Compound & Symmetry & System & Theory & Remark & Result & lab value \\
\hline
NpAl$_{3}$ & Pm$\bar{3}$m & - & PBEsol & not the ground state & lattice constant a 4.212 angstrom & a = 4.262 Å (X-ray diffraction) \\
Ba$_{2}$LaCo$_{2}$TaO$_{8}$ & P4/mmm & - & r2SCAN & - & lattice constant a 4.005 angstrom; lattice parameter c 11.84 angstrom & - \\
Sc$_{4}$Ir$_{3}$ & R$\bar{3}$m & Nb atom occupying a Sc lattice site (7-fold site), 1 in 16 & r2SCAN & - & lattice constant a 4.511 angstrom; lattice parameter c 22.11 angstrom; mean distance between the dopant and its 7 nearest neighbours 2.693 angstrom; atomic volume change ΔΩ/Ω$_{0}$ -0.235 % & - \\
Sn2Si7C & R3m & - & r2SCAN & - & lattice constant a 3.865 angstrom; lattice parameter c 47.79 angstrom; crystal density 3.594 g/cm³; ⟨d$_{NN}$⟩ 2.273 angstrom; smallest interatomic separation 1.900 angstrom & - \\
Sc$_{3}$PdGe$_{3}$ & C2/m & - & r2SCAN & - & lattice constant a 10.20 angstrom; lattice constant b 4.088 angstrom; lattice parameter c 13.14 angstrom; crystal density 5.907 g/cm³; ⟨d$_{NN}$⟩ 2.632 angstrom; β (conventional cell) 109.5 deg & - \\
HfZr$_{3}$N$_{4}$ & P4/mmm & - & r2SCAN & - & lattice constant a 3.231 angstrom; lattice parameter c 9.154 angstrom & - \\
Ag2HgI4 & P-42m & Au substituting for Hg, 1 in 4 & r2SCAN & - & lattice constant a 6.467 angstrom; lattice parameter c 6.326 angstrom; mean distance between the dopant and its 4 nearest neighbours 2.772 angstrom; atomic volume change ΔΩ/Ω$_{0}$ -1.673 % & - \\
LaTl5S4 & C2/m & - & r2SCAN & - & lattice constant a 18.51 angstrom; lattice constant b 4.234 angstrom; lattice parameter c 8.466 angstrom; crystal density 6.923 g/cm³; ⟨d$_{NN}$⟩ 2.905 angstrom; β (conventional cell) 111.3 deg & - \\